DFT results

With Stillinger-Weber (force field), we obtain for HgZnTe₂ (#160) a volume of 31 Å³ per atom.
Calculations on ZrPtGe (#186) with SOGGA yield a volume of 17 Å³ per atom. When ZrPtGe (Pnma) is measured, the volume is 16.91 Å³/atom (295 K, diffraction).
Calculations on Ni₂AgIn (#123) with HSE06 yield a volume of 14 Å³ per atom.
Calculations on ScCuSTe (#12) with SevenNet-l3i5+D3(BJ) (machine-learned potential) yield a volume of 21 Å³ per atom.
With MACE-MPA-0 (machine-learned potential), we obtain for SrZn₃Ga (#107) a volume of 21 Å³ per atom.
With vdW-DF-cx, we obtain for Ag2ZnSnS4 (I-42m) a volume of 23 Å³ per atom.
With PET-OMat-S+D3(BJ) (machine-learned potential), we obtain for BaSrPH (#186) a volume of 28 Å³ per atom.
With HSE06, we obtain for BaHfP₂ (#12) a volume of 24 Å³ per atom.
With r2SCAN+rVV10, we obtain for Ag2WSe4 (I-42m) a volume of 27 Å³ per atom.
With MS-B86bl, we obtain for RhCu₂Al (#123) a volume of 13 Å³ per atom.
With HISS, we obtain for MgY₃O (#221) a volume of 23 Å³ per atom.
With optB88-vdW, we obtain for Li2SnPbBr6 (Pm) a volume of 32 Å³ per atom.